HISS run on orthorhombic NaB15 [Imma, no. 74], structure relaxed at the r²SCAN level finished: computed direct gap E_g^dir = 0.80 eV
B3LYP run on LiF [Fm-3m] finished: B_0 = 74 GPa; vs experiment: bulk modulus = 67.1 GPa
revTPSS run on cubic Co3Al2Si3O12 [Ia-3d, no. 230] finished: G_iso = 90.5 GPa, orientation-averaged Young's modulus = 233 GPa, Poisson's ratio (polycrystalline average) = 0.285, elastic stiffness coefficient c11 = 304 GPa, elastic stiffness coefficient c12 = 119 GPa, elastic stiffness coefficient c13 = 119 GPa
revPBE run on pseudobrookite MgTi2O5 finished: elastic stiffness coefficient c33 = 227 GPa, elastic stiffness coefficient c44 = 68.3 GPa, elastic stiffness coefficient c66 = 50.8 GPa
HSE06+D3 run on tetragonal PbBrF [P4/nmm, no. 129] finished: cell length a = 4.151 Å, cell length c = 7.509 Å; vs experiment: a = 4.18, c = 7.59 Å
r²SCAN0 run on scheelite LiGdF4 finished: spin magnetic moment of Gd = 6.90 μ_B
rev-vdW-DF2 run on CePO4 [P21/c] finished: computed direct gap E_g^dir = 0.14 eV
r²SCAN run on L21 Co2TiGa finished: volume per atom = 12.4 A^3/atom; vs experiment: volume = 12.50 Å³/atom (diffraction)
HSEsol run on ulexite (NaCaB5O6(OH)6·5H2O) finished: elastic stiffness coefficient c33 = 72.0 GPa, elastic stiffness coefficient c44 = 19.7 GPa, elastic stiffness coefficient c66 = 14.7 GPa
HSE06 run on rock-salt CsF [Fm-3m] finished: cell length a = 6.073 Å; vs experiment: a = 6.02 Å (NaCl structure, 293 K)
rev-vdW-DF2 run on tetragonal BaFeSi4O10 [P4/ncc, no. 130] finished: spin magnetic moment of Fe = 3.32 μ_B
r²SCAN+rVV10 run on tetragonal SrC2 [I4/mmm] finished: volume per atom = 18.8 A^3/atom; vs experiment: volume = 19.09 Å³/atom (diffraction)
PBEsol, harmonic, on the crystal relaxed again in that run on 9R-BaRuO3 (remark: without LO-TO splitting) finished: ω_max(Γ) = 672 cm-1; vs experiment: highest zone-centre phonon = 625 cm⁻¹ (9-layer polytype, single crystal, 300 K, Raman scattering)
r²SCAN run on cubic Ni2SiO4 [Fd-3m, no. 227] finished: E_coh = 5.58 eV per atom
PBE+U run on InVO4-III finished: elastic stiffness coefficient c33 = 131 GPa, elastic stiffness coefficient c44 = 43.2 GPa, elastic stiffness coefficient c66 = 33.7 GPa
B3LYP run on NdPO4 [P21/c] (remark: 4f levels left out) finished: computed bandgap energy = 7.68 eV
r²SCAN+D4 run on villiaumite (NaF) finished: G_iso = 36.0 GPa, orientation-averaged Young's modulus = 88.6 GPa, Poisson's ratio (polycrystalline average) = 0.233, elastic stiffness coefficient c11 = 121 GPa, elastic stiffness coefficient c12 = 22.2 GPa, elastic stiffness coefficient c13 = 22.2 GPa; vs experiment: shear modulus = 30.7 GPa, Young's modulus = 77 GPa (cubic, 293 K, polycrystal average from single-crystal data), Poisson's ratio = 0.236 (isotropic average of measured elastic constants), C11 = 97 GPa (cubic, single crystal, 298 K), C12 = 22.9 GPa (4.2 K)
PBE0 run on anti-NiAs-type CrH finished: cell length a = 2.923 Å, cell length c = 4.742 Å; vs experiment: a = 2.727 Å (hcp)
rev-vdW-DF2 run on A15 Ti3Au finished: total magnetic moment per atom = 0.00 μB per atom
r²SCAN+rVV10 run on B4 ZnO (remark: the highest of several in any direction) finished: LO phonon frequency at Γ = 573 cm-1; vs experiment: zone-centre LO phonon = 590 cm⁻¹ (wurtzite, single crystal, 298 K, E1, Raman scattering)
rVV10 run on FeB-type LaSi [Pnma] finished: cell length a = 8.527 Å, lattice constant b = 4.029 Å, cell length c = 6.084 Å; vs experiment: a = 8.38, b = 3.99, c = 6.02 Å (diffraction, on the paper's own axes)
PBEsol run on C15 LuFe2 [Fd-3m, no. 227] finished: formation energy per atom = -0.16 eV per atom
HSE06 run on orthorhombic Cs2HgSn3S8 [P212121, no. 19], geometry: r2SCAN-rVV10 finished: computed bandgap energy = 2.60 eV; vs experiment: band gap = 2.72 eV (orthorhombic)
r²SCAN+D4 run on rock salt YbS (remark: the same as without the splitting, since it is a metal in r²SCAN+D4) finished: highest Γ-point phonon frequency including LO-TO splitting = 232 cm-1; vs experiment: zone-centre LO phonon = 276 cm⁻¹ (77 K, IR)